{"compound": "Sc2O2S", "space_group": "P63/mmc", "system": "(10-10) surface", "method": "r2SCAN", "IP [eV]": 5.99}
{"compound": "monoclinic BiScS3", "space_group": "P2_1/m", "method": "HSE06", "calculated band gap Eg [eV]": 2.00}
{"compound": "hexagonal KSnSb", "space_group": "P6_3mc", "system": "temperature: 600, bands: hse06, carriers: electrons, doping: 19", "method": "AMSET without the carriers' screening of phonons (r2SCAN's bands fitted to HSE06's, with spin-orbit coupling)", "AMSET thermopower at n = 10¹⁹ cm⁻³ and T = 600 K [μV/K]": -363, "n-type PF_max at 600 K calculated with AMSET [μW/(cm K²)]": 38.6, "maximum n-type power factor along the best axis at 600 K (AMSET) [μW/(cm K²)]": 43.3, "AMSET n-type PF_best/PF_worst at 600 K and the optimal doping for the best axis": 1.5, "zT_max (n-type, 600 K, assumed κ_lat)": 1.19}
{"compound": "orthorhombic Zr4Nb4Ni", "space_group": "Cmc2_1", "method": "isotropic Eliashberg theory in r2SCAN", "superconducting Tc within the isotropic approximation to Eliashberg theory [K]": 9.0}
{"compound": "triclinic NiH10As4O16", "space_group": "P-1", "method": "r2SCAN+U+rVV10", "formation enthalpy [eV per atom]": -1.23}
{"compound": "wurtzite InSb", "space_group": "P63mc", "experimental value": "InSb (F-43m): formation enthalpy = -30.5 kJ/mol (298.15 K)", "method": "r2SCAN+rVV10", "formation enthalpy [eV per atom]": -0.19}
{"compound": "orthorhombic Na4CaPd", "space_group": "Cmcm", "method": "r2SCAN", "ratio of the second-largest to the largest principal plasma energy": 0.87, "flat-surface solar absorptance [%]": 19, "daylight transmittance at a film thickness of 10 nm [%]": 70, "negative of the ratio of the real to the imaginary part of the permittivity at 633 nm": 2.95, "reflectivity at 633 nm [%]": 82, "reflectance difference between polarizations at 633 nm [points]": 7}
{"compound": "Li6Cu16Si7", "space_group": "Fm-3m", "method": "r2SCAN", "ratio of the second-largest to the largest principal plasma energy": 1, "flat-surface solar absorptance [%]": 39, "daylight transmittance at a film thickness of 10 nm [%]": 37, "negative of the ratio of the real to the imaginary part of the permittivity at 633 nm": 0.47, "reflectivity at 633 nm [%]": 56, "reflectance difference between polarizations at 633 nm [points]": 0}
{"compound": "monoclinic MgFeV2O7", "space_group": "Cc", "system": "temperature: 300", "method": "Boltzmann equation in r2SCAN+U", "average frequency-normalised phonon broadening at room temperature from r2SCAN+U Boltzmann transport calculations [%]": 3.38, "wave-like tunneling fraction of the lattice thermal conductivity at room temperature from the Boltzmann transport equation with r2SCAN+U [%]": 24.19}
{"compound": "rhombohedral Ti4NbC3N2", "space_group": "R-3m", "system": "spin-orbit: if heavy", "method": "r2SCAN", "ω_log [meV]": 39.0, "defect-free London length λL calculated with r2SCAN, including the spin-orbit correction if any [nm]": 46, "clean-limit coherence length (r2SCAN, with any SOC correction) [nm]": 337, "superconducting gap variation across the Fermi surface (r2SCAN, SOC-corrected where applicable) [%]": 42, "λ⟨ω²⟩ (r2SCAN, with any SOC correction) [meV²]": 1070}
{"compound": "rhombohedral FePd3", "space_group": "R-3m", "experimental value": "FePd3 (atomically ordered cubic (Cu3Au type), Pm-3m): bulk modulus = 183 GPa (high-pressure powder neutron diffraction)", "method": "r2SCAN", "K0 [GPa]": 186}
{"compound": "hexagonal Sc3NiAl3Ge2", "space_group": "P-62m", "system": "spin-orbit: if heavy", "method": "r2SCAN", "electrical resistivity of a square nanowire 8 nm wide at room temperature (r2SCAN, with any SOC correction) [μΩ cm]": 45.8}
{"compound": "orthorhombic GeSbSe", "space_group": "Cmm2", "method": "r2SCAN+rVV10", "shear elastic modulus [GPa]": 15, "modulus of elasticity [GPa]": 39}
{"compound": "La4Al3", "space_group": "I4/mmm", "method": "r2SCAN", "K0 [GPa]": 40}
{"compound": "triclinic Ga6As4O15", "space_group": "P-1", "method": "r2SCAN", "shear elastic modulus [GPa]": 27, "modulus of elasticity [GPa]": 71}
{"compound": "cubic Sc2Ti2O7", "space_group": "Fd-3m", "method": "HSE06", "calculated band gap Eg [eV]": 3.97}